DFT results

Q: What does PET-MAD-S 1.6 (machine-learned potential) give for the sodium silver indium selenide NaAgIn2Se4 (Fmm2)?
A: The cell volume per atom is 29.0 Å³/atom.

Task: estimate the PBEsol+D3 result for carbon dioxide phase III.
Answer: cell volume per atom 13.4 Å³/atom
In the lab, CO2 (Pa-3) shows a volume of 14.82 Å³/atom (150 K, diffraction).

Q: What does PET-OMat-S (machine-learned potential) give for the Mn-Fe-Ni compound MnFe2Ni8 (C2/m) (+3.6% uniaxial strain along [100])?
A: The cell volume per atom is 11.3 Å³/atom.

Q: What does DFT (LDA) give for the Mo-W compound MoW6 (C2/m)?
A: The cell volume per atom is 15.4 Å³/atom.

Task: estimate the DFT-r2SCAN result for the yttrium gold silicide Y2Au3Si (Pmm2).
Answer: cell volume per atom 20.9 Å³/atom

Q: What does DFT-r2SCAN give for the manganese iridium oxide Mn2IrO4 (Imma) (Imma order with 62% unlike pairs) (remark: not the ground state)?
A: The cell volume per atom is 11.5 Å³/atom.

Q: What does DFT (LDA) give for the lead tin mercury selenide Pb3SnHgSe5 (R3m)?
A: The cell volume per atom is 26.4 Å³/atom.

Q: What does revTPSS give for L12 titanium trialuminide?
A: The cell volume per atom is 15.4 Å³/atom.

Q: What does DFT-HSE06 give for the Hf-Fe-In compound Hf3Fe4In (R-3m)?
A: The cell volume per atom is 15.0 Å³/atom.

Q: What does DFT-r2SCAN give for Hf3SiO (Cmcm) (at 6 GPa)?
A: The cell volume per atom is 15.2 Å³/atom.

Q: What does TM give for the Ba-Mg-La-Fe compound BaMg2LaFe (P4/mmm) (-2% biaxial strain in the (001) plane)?
A: The cell volume per atom is 26.7 Å³/atom.

Q: What does r2SCAN+rVV10 give for the Mn-Co-Zn compound MnCoZn2 (I4/mmm) (at 3 GPa)?
A: The cell volume per atom is 12.3 Å³/atom.

Q: What does SevenNet-l3i5 (machine-learned potential) give for Zr2Ta2CN3 (Imm2)?
A: The cell volume per atom is 12.2 Å³/atom.

Q: What does MACE-MPA-0 (machine-learned potential) give for Ti2WMoCo8 (P3m1)?
A: The cell volume per atom is 12.3 Å³/atom.

Q: What does DFT-PBEsol give for the Sr-Mg-Ag-Sn compound SrMgAg4Sn2 (R-3m)?
A: The cell volume per atom is 21.7 Å³/atom.

Task: estimate the PET-OMat-S (machine-learned potential) result for the Pt-Ni-Al compound Pt5NiAl6 (Cmmm).
Answer: cell volume per atom 14.4 Å³/atom

Q: What does SOGGA give for the hafnium niobium nitride Hf3Nb4N7 (C2/m)?
A: The cell volume per atom is 10.8 Å³/atom.

Q: What does DFT-PBEsol give for the scandium iridium titanium silicide ScIrTiSi2 (C2/m)?
A: The cell volume per atom is 15.6 Å³/atom.

Task: estimate the DFT-PBEsol result for the Mg-Y-Co compound Mg3Y2Co2 (C2/m).
Answer: cell volume per atom 20.0 Å³/atom

Q: What does PET-OMAD-S (machine-learned potential) give for Y4SnAsS2 (P2/m)?
A: The cell volume per atom is 23.3 Å³/atom.

Q: What does r2SCAN+rVV10 give for SnGe3Se2Te2 (R3m) (-0.75% uniaxial strain along [1-100])?
A: The cell volume per atom is 26.1 Å³/atom.

Q: What does DFT-PBEsol give for Na2SeO4 (Cmcm)?
A: The cell volume per atom is 14.0 Å³/atom.
In experiments on Na2SeO4 (Fddd), the volume is 13.94 Å³/atom (diffraction).

Q: What does r2SCAN+D3(BJ) give for NbW2S3Te3 (Cm)?
A: The cell volume per atom is 22.6 Å³/atom.

Task: estimate the rSCAN result for pyrite-type iridium oxide (at 20 GPa).
Answer: cell volume per atom 9.3 Å³/atom
In the lab, IrO2 (P42/mnm) at ambient pressure shows a volume of 10.68 Å³/atom (diffraction).